First-principles data

Crystal & Space group & System & Method & Remark & Result & expt. \\
\hline
GaAl4N3O3 & Pmm2 & - & MS0 & - & average electron effective mass 0.36 m₀ & - \\
ordered Ga0.5Al0.5Te0.5S0.5 & P3m1 & ε_biax = -0.8% in the (0001) plane & r2SCAN+D3(BJ) & - & a-axis length 3.805 angstrom; c lattice constant 8.188 angstrom; density ρ 4.147 g/cm^3; average nearest-neighbor distance ⟨d_NN⟩ 2.450 angstrom; minimum first-shell distance around S 2.374 angstrom; distance from S to its farthest first-shell neighbor 2.374 angstrom & - \\
InIrNbLi & F-43m & - & revPBE0 & - & computed energy gap 1.8 eV & - \\
ZnO & R3m & +4.5% uniaxial strain along [0001], other dimensions held & HSE06 & - & computed smallest valence-to-conduction band gap at the same k-point 2.279 eV & unstrained ZnO (wurtzite, P63mc): band gap = 3.37 eV \\
CuPd2 & P6_3/mmc & - & r2SCAN & - & ρ × λ parallel to the c axis 9.452 10⁻¹⁶ Ω m² & - \\
Al3Ir & P-3m1 & - & r2SCAN & - & electrical resistivity at 300 K 11 μΩ-cm & - \\
TaK3SeTe3 & R3m & +0.8% uniaxial deformation along [1-100] & DD-r2SCANH & - & computed smallest valence-to-conduction band gap at the same k-point 2.756 eV & - \\
Au2Hf3 & I4/mmm & - & WC & without LO-TO splitting & highest Γ-point phonon frequency 157 cm⁻¹ & - \\
ScLaTe & P4/nmm & - & r2SCAN & - & density ρ 6.131 g/cm^3; average nearest-neighbor distance ⟨d_NN⟩ 3.134 angstrom; a-axis length 4.428 angstrom; c lattice constant 8.604 angstrom; mean bond length between the La site and its 5 nearest neighbours 3.298 angstrom & - \\
Ag3K3P2 & R-3m & keeping the K3Ag3As2 lattice & PBEsol & without LO-TO splitting & highest Γ-point phonon frequency 308 cm⁻¹ & - \\
SnCdCu2STe3 & Cm & external pressure of 2 GPa & HSE06 & - & computed energy gap 0.9 eV & - \\
ordered SnPtS3.5Te0.5 & Cm & +3.6% shear, axes [001] and [010] & SCAN+rVV10 & - & computed smallest valence-to-conduction band gap at the same k-point 0.958 eV & - \\
Ga2Se2Te & I4_1md & ε_biax = -4.5% in the (110) plane & r2SCAN & - & computed smallest valence-to-conduction band gap at the same k-point 1.892 eV & - \\
ordered InAl0.5Ga0.5BAs3 & P1 & - & r2SCAN & - & average electron effective mass 0.27 m₀ & - \\
Ga2AlIn5N8 & P1 & - & r2SCAN & - & ΔH_f -0.4 eV/atom & - \\
Mo & Im-3m & +3% uniaxial strain along [001] & LAK & - & DOS within ~0.2 eV of E_F 0.556 states/eV per atom; average band velocity magnitude at E_F 7.961 10⁵ m/s; directionally averaged bare plasma frequency 7.904 eV; ħω_p,ab 7.930 eV; Drude plasma frequency for light polarized along c 7.851 eV; direction-averaged resistivity scaling figure of merit (ρ_0λ) 7.071 10⁻¹⁶ Ω m² & Mo (Im-3m): product of resistivity and mean free path = 6.2 10⁻¹⁶ Ω m² (film, 295 K, by Fuchs' model, Fuchs-Sondheimer fit of resistivity against thickness); unstrained Mo (Im-3m): plasma energy = 7.5 eV, plasma energy = 7.46 eV (by Drude fit to optical constants), plasma energy = 7.2 eV (295 K, Drude fit) \\